DFT results

a (100)-oriented tetragonal V8Mo surface (I4/mmm) (4.5 Å slab) was studied in GGA-PBEsol, where its density of states N(E) averaged over approximately EF ± 0.2 eV equals 0.963 states/eV per atom.
When VCo3 (P6/mmm) is measured, the volume is 11.21 Å³/atom (diffraction). Within r²SCAN, rhombohedral VCo3 (R-3m) is found to have a V/N of 10.5 A^3/atom.
Within r²SCAN+rVV10, the (110) surface of Zr5Fe4Co (P4/mmm) (6.6 Å film) is found to have a net spin moment of 0.54 Bohr magnetons per atom.
monoclinic Cd4Hg3S6Se (Cm) was studied in PET-OMat-S (machine-learned potential), where its B0 equals 50 GPa.
In4GeS3 (Pmmn) was studied in DFT-LDA, where its theoretical energy gap equals 0.00 eV.
The (010) surface of VMoO5 (Cm) (9.3 Å film) was studied in r²SCAN, where its density of states N(E) averaged over approximately EF ± 0.2 eV equals 0.340 states/eV per atom.
N-site S (next to 1 Al, 1 Ge and 2 Mg) in monoclinic MgAl2GeN4 (Pm) (1-in-16 replacement) was studied in r²SCAN, where its a-axis lattice constant equals 5.162 Å, its b lattice parameter equals 3.188 Å, its lattice parameter c equals 5.604 Å, its mean dopant–neighbour distance over the 4 closest atoms equals 2.283 Å and its change in average atomic volume equals 4.225 %.
orthorhombic TiCu4Al (Cmmm) was studied in DFT-LDA, where its density of states N(E) averaged over approximately EF ± 0.4 eV equals 0.321 states/eV per atom.
Within optB88-vdW, Sn substituting for In (site 2 of 3) in In5GaSb6 (P1) (1 in 15) (remark: doubtful: it includes the strain energy of another functional's geometry) is found to have a substitution energy E_sub of 0.53 eV.
Within GGA-PBEsol, tetragonal Ti2Pt12ZnGa (I4/mmm) is found to have a V/N of 14.7 A^3/atom.
a (111)-oriented cubic Sr2Rh surface (Fm-3m) (8.3 Å slab) was studied in r²SCAN+D3(BJ), where its density of states N(E) averaged over approximately EF ± 0.2 eV equals 1.046 states/eV per atom.
Within r²SCAN+rVV10+SOC, Al-site Pb in orthorhombic Rh5Al (Cmmm) (1-in-6 replacement) is found to have a density of states N(E) averaged over approximately EF ± 0.4 eV of 1.089 states/eV per atom.